Q: What does r2SCAN+rVV10 give for Sr2CaCl6 in P-62m?
A: The E$_{f}$ is -2.9 eV per atom.

Task: estimate the an independent-particle absorption spectrum (r2SCAN+rVV10, shifted to HSE06's gap) result for cubic Ag3AuTe2 in I4_132.
Answer: birefringence (λ = 589 nm) 0.000

In the lab, KPb2 (P63/mmc) shows a volume of 34.44 Å³/atom (diffraction).
Task: estimate the r2SCAN meta-GGA result for KPb2 in Imma.
Answer: V/N 36 Å³/atom

Task: estimate the r2SCAN+rVV10 result for ordered PtSe$_{0.5}$S$_{1.5}$ in R$\bar{3}$m, no. 166.
Answer: E$_{f}$ -0.4 eV per atom

Task: estimate the r2SCAN+rVV10, averaged at 300 K result for Na3Ag3P2 in R-3m.
Answer: ⟨m$_{h}$*⟩ 0.54 m₀

Q: What does HSE06 hybrid DFT give for TlCdBO3 in P213?
A: The calculated direct gap E$_{g}$^dir is 4.14 eV, the calculated E$_{g}$ (with SOC) is 3.83 eV, the density ρ is 6.27 g/cm^3 and the decomposition energy ΔE$_{d}$ (compound minus competing phases) is 40 meV/atom.

Task: estimate the r2SCAN+rVV10 result for K2TlAsS3 in P213.
Answer: net magnetic moment μ 0.0 μ_B/atom

Task: estimate the r2SCAN+rVV10 result for Hf$_{2}$Cl$_{7}$ in C2, no. 5.
Answer: minimum optical vibrational frequency 38 1/cm and top of the phonon spectrum at Γ with the LO–TO correction applied 381 1/cm